ordered GaSn0.75Ge0.25 (I-42m); DFT-r2SCAN; volume per atom: 22.0 Å^3/atom
ordered W0.25Mo0.75S2 (P-6m2), uniaxial strain ε = +1.5% along [11-20]; PET-OMAD-S+D3(BJ) (machine-learned potential); volume per atom: 16.5 Å^3/atom
SrPbTi2O6 (I-42m), uniaxial strain ε = +2% along [001]; DFT-PBE; volume per atom: 12.4 Å^3/atom
ordered GaP0.5Sb0.5 (P-4m2), +3% biaxial strain parallel to (001); DFT-r2SCAN; volume per atom: 25.1 Å^3/atom
MnV2C2 (Pbam); DFT-PBE; volume per atom: 8.8 Å^3/atom
ZnSiN2 (P21/c), -1.5% biaxial strain parallel to (001); DFT (LDA); volume per atom: 10.4 Å^3/atom
Ta3VO10 (Amm2); PET-MAD-S 1.6 (machine-learned potential); volume per atom: 16.3 Å^3/atom
ZrSe3 (P21/m); r2SCAN+D3(BJ); volume per atom: 24.0 Å^3/atom [lab value: volume 23.74 Å³/atom (diffraction)]